Computed values

PtSe₄, ultrathin sheet by DFT (r2SCAN) -> vacuum work function 5.07 eV
SnGe₁₁ (space group C2), B dopant on a Ge site (site 4 of 6), 1/22 substitution by DFT (r2SCAN) -> substitutional energy 1.48 eV
SnAg₂MgTe₃Se (space group Cm) by SevenNet-l3i5 (machine-learned potential) -> E_f -0.37 eV per atom
Ge4SSe3 (space group Cmc21) by r²SCAN+rVV10 -> computed E_g 1.07 eV; vs experimental value: GeS0.25Se0.75 (alloy, Pnma): band gap = 1.27 eV (nanostructure, diffuse reflectance)
Zn₄CdS₅ (space group Cm) by DFT (r2SCAN) -> lattice parameter a 12.86 angstrom, unit-cell parameter b 3.863 angstrom, c-axis lattice parameter 9.513 angstrom
AlGa₂PSb₂ (space group I4̄m2) by hybrid DFT (HSE06) -> computed largest energy gap near the Fermi level 1.135 eV, computed E_gap (HOMO-LUMO) 1.135 eV
yuanjiangite (SnAu), Ag dopant on an Au site, Ag doping level: 12.5% by MS1 -> electronic DOS in a window of about ±0.4 eV centered on the Fermi energy 0.362 states/eV per atom
Al₃In₅As₄Sb₄ (space group R3m) by hybrid DFT (HSE06) -> computed E_gap (HOMO-LUMO) 0.122 eV
Rh3CoNi12 (space group P4/mmm) by hybrid DFT (HSE06) -> electronic DOS in a window of about ±0.4 eV centered on the Fermi energy 0.391 states/eV per atom, spin polarization near the Fermi level -51.84 %, largest local magnetic moment (spin contribution) 2.278 μB
Al₂B₄As₃PSb₂ (space group Cm) by PET-OMAD-S (machine-learned potential) -> E_f 0.08 eV per atom
Sr₄N₂HBr (space group R3̄m), neutral H vacancy, periodic cell with 32 atoms by BLYP+D3 (remark: doubtful: a missing or small moment may come from starting with too little spin, or none) -> net μ_spin per cell 0.000 μB, largest local magnetic moment (spin contribution) 0.000 μB
(100) TiZr₃N₄ surface (space group I4/mmm), 4.5 Å thick film by DFT (r2SCAN) -> vacuum work function 2.51 eV
Al₄Ca₃SrO₁₀ (space group P1) by SevenNet-0 (machine-learned potential) -> volume 11.9 A^3/atom
NbSrNO₂ (space group P4mm), C dopant on a N site, 1/8 substitution by SCAN+rVV10 (remark: doubtful: it includes the strain energy of another functional's geometry) -> substitutional energy 4.37 eV
Au₄MnY, (110)-cut slab, roughly 8 Å in thickness, outermost Au sites occupied by Cu by DFT-PBEsol -> largest local magnetic moment (spin contribution) 4.075 μB
Ir₉ZrSc₂ (space group P4/mmm), neutral N interstitial defect, relative to the pure elements, supercell of 24 atoms by PET-OMat-S (machine-learned potential) -> E_f 0.88 eV
ZnSiP₂ (space group C2) by PBEsol+D3(BJ) -> orientationally averaged effective hole mass (harmonic average) 0.267 m0; vs experimental value: ZnSiP2 (I-42d): hole mass = 0.4 m_e
MnFe4Pd2Ni (space group P4/mmm) by DFT (r2SCAN) -> electronic DOS in a window of about ±0.4 eV centered on the Fermi energy 0.597 states/eV per atom, spin polarization near the Fermi level -48.14 %, largest local magnetic moment (spin contribution) 3.401 μB
Ga₃In₂AsSb₄ (space group Cm) by HSEsol -> computed E_gap (HOMO-LUMO) 0.076 eV
Ba4PtPdBr2 (space group P2/m), neutral Pd vacancy, 32-atom cell by DFT (LDA) -> electronic DOS in a window of about ±0.4 eV centered on the Fermi energy 0.537 states/eV per atom
GaAl₂ZnTi₂ (space group P2/m) by HSE12s -> computed E_g 0.00 eV
D019 WIr3 (space group P63/mmc), (10-10) surface, 4.8 Å film by DFT (r2SCAN) -> surface energy per unit area 3.11 J/m²
Cu3Au-type SnPt₃, Zn dopant on a Sn site, Zn doping level: 25% by AM05 -> electronic DOS in a window of about ±0.4 eV centered on the Fermi energy 0.508 states/eV per atom
(010) Zn₂Ir₃Fe surface (space group Cmmm), 6.3 Å thick film by DFT (r2SCAN) -> magnetic moment 0.73 μB per atom
(010) LiPoO₂Br surface (space group P2₁/m), 4.1 Å thick film by DFT (r2SCAN) -> VBM depth below vacuum 6.97 eV
Mg2SiO4 (space group P-3m1), B substituting for Si, 1 in 6 by AM05 (remark: doubtful: it includes the strain energy of another functional's geometry) -> substitutional energy 3.86 eV
YMn8Fe4 (space group I4/mmm), neutral Fe-on-Mn antisite (14-fold site), 26-atom cell, from the pure elements by DFT (r2SCAN) (remark: doubtful: the cell may not be fully relaxed) -> E_f -0.15 eV
AgSn2Bi (space group P21/m), (010) surface, 13.0 Å film by DFT-PBEsol -> electronic DOS in a window of about ±0.2 eV centered on the Fermi energy 0.625 states/eV per atom
(001) VOF surface (space group P4₁2₁2), 6.1 Å thick film by hybrid DFT (HSE06) -> magnetic moment 0.67 μB per atom
Y6As2Sb3Bi (space group P-1), Sn substituting for Sb (site 2 of 2), 1 in 12 by hybrid DFT (HSE06) -> electronic DOS in a window of about ±0.4 eV centered on the Fermi energy 0.141 states/eV per atom
PdSrSb (space group P6₃/mmc), Ag dopant on a Pd site, 1/12 substitution by TM -> electronic DOS in a window of about ±0.4 eV centered on the Fermi energy 0.569 states/eV per atom
Sn₄IrPt₃La₂ (space group C222), neutral Sn vacancy (site 1 of 3), relative to the pure elements, supercell of 30 atoms by MACE-MPA-0 (machine-learned potential) -> E_f 1.86 eV